{"compound": "delta-Sb2Te", "system": "single silver impurity atom", "method": "r2SCAN+rVV10", "remark": "it replaces Sb; with a chemical potential of 0.0 eV for the replaced atom", "solution energy relative to the elemental solute [eV]": -0.16}
{"compound": "ordered chalcopyrite ZnSnP2", "system": "P-on-Zn antisite defect", "method": "DD-RSH-CAM", "triple donor level (2+/3+) above Ev [eV]": 0.33, "triple donor level (2+/3+) below Ec [eV]": 1.42, "double donor level (+/2+) above Ev [eV]": 0.61, "double donor level (+/2+) below Ec [eV]": 1.14, "donor level (0/+) above Ev [eV]": 1.14, "donor level (0/+) below Ec [eV]": 0.61}
{"compound": "TaOI2", "space_group": "C2/m", "system": "substitutional Cl on the O site", "method": "r2SCAN+rVV10 with HSE06 band edges", "donor level (0/+) above Ev [eV]": 1.35, "donor level (0/+) below Ec [eV]": 0.33}
{"compound": "SrSc2S4", "space_group": "Pnma", "system": "missing S atom, site 4c at 0.38 0.25 0.53, in the growth that favours it most", "method": "r2SCAN with HSE06 band edges", "remark": "further charges may be stable", "energy of formation for net charge +2 with the electron chemical potential at the VBM [eV]": -2.01, "energy of formation for net charge +1 with the electron chemical potential at the VBM [eV]": 0.20, "energy of formation for net charge 0 with the electron chemical potential at the VBM [eV]": 2.50}
{"compound": "Ca2Sb", "space_group": "I4/mmm", "system": "(001) surface, ending in Ca over Sb", "method": "r2SCAN+rVV10", "specific surface energy [J m-2]": 0.62}
{"compound": "beta-Si3N4", "space_group": "P63/m", "system": "pair made of a missing N atom and substitutional B on the Si site", "method": "r²SCAN", "metastable double donor level (+/2+) above Ev [eV]": 0.81, "metastable donor level (0/+) above Ev [eV]": 0.20, "metastable acceptor level (−/0) above Ev [eV]": 4.18}
{"compound": "Y4GeO8", "space_group": "Pnma", "system": "substitutional Ce on the Y site, site 4c at 0.02 0.25 0.03", "method": "r2SCAN with HSE06 band edges", "donor level (0/+) above Ev [eV]": 3.43, "donor level (0/+) below Ec [eV]": 1.58}
{"compound": "BaGaSnH", "space_group": "P3m1", "system": "missing H atom, in equilibrium with the phases into which the crystal would decompose", "method": "r2SCAN with HSE06 band edges", "energy of formation for net charge +1 with the electron chemical potential at the VBM [eV]": -0.15, "energy of formation for net charge 0 with the electron chemical potential at the VBM [eV]": 0.21, "energy of formation for net charge -1 with the electron chemical potential at the VBM [eV]": 0.79}
{"compound": "Ag2BeSnSe4", "space_group": "I-4", "system": "substitutional F on the Se site, in the growth that favours it most", "method": "r2SCAN+rVV10 with HSE06 band edges", "energy of formation for net charge +1 with the electron chemical potential at the VBM [eV]": 1.56, "energy of formation for net charge 0 with the electron chemical potential at the VBM [eV]": 2.07, "energy of formation for net charge -1 with the electron chemical potential at the VBM [eV]": 2.63}
{"compound": "IrTe2", "space_group": "C2/m", "system": "(100) facet, terminated by Te over Ir", "method": "r²SCAN", "work function [eV]": 4.95, "lab value": "IrTe2 (P-3m1): work function 5.3 eV (single crystal, (001) face, 298 K, photoemission secondary-electron edge)"}
{"compound": "In2SnTe", "space_group": "I-42d", "system": "(001) facet, terminated by half a plane of In over SnTe, from the bulk band edges", "method": "r2SCAN+rVV10", "electron affinity [eV]": 4.33}
{"compound": "KNaS", "space_group": "Pnma", "system": "substitutional F on the S site, in the growth that favours it most", "method": "r2SCAN with HSE06 band edges", "energy of formation for net charge +1 with the electron chemical potential at the VBM [eV]": -1.58, "energy of formation for net charge 0 with the electron chemical potential at the VBM [eV]": 1.31, "energy of formation for net charge -1 with the electron chemical potential at the VBM [eV]": 5.19}
{"compound": "cubic GaN", "system": "substitutional Fe on the Ga site", "method": "r2SCAN with HSE06 band edges", "full width at half maximum of the emission band at 300 K for electron capture at charge +1 [eV]": 0.41}
{"compound": "monoclinic Ga2O3", "system": "pair made of substitutional Si on the Ga site and substitutional Be on the Ga site", "method": "PBE0", "donor level (0/+) above Ev [eV]": 1.21}
{"compound": "Sr3In11", "space_group": "Immm", "system": "(011) surface, ending in In over In and Sr", "method": "r²SCAN", "mean surface energy γ [J m-2]": 0.53, "average tensile surface stress (τ11 + τ22)/2 [N/m]": 1.0}
{"compound": "CuAu-I-type Ga2SbAs", "system": "As_Sb–Sb_As double antisite, charge: 0", "method": "r2SCAN+rVV10", "energy cost of swapping two nearby atoms [eV]": -0.18}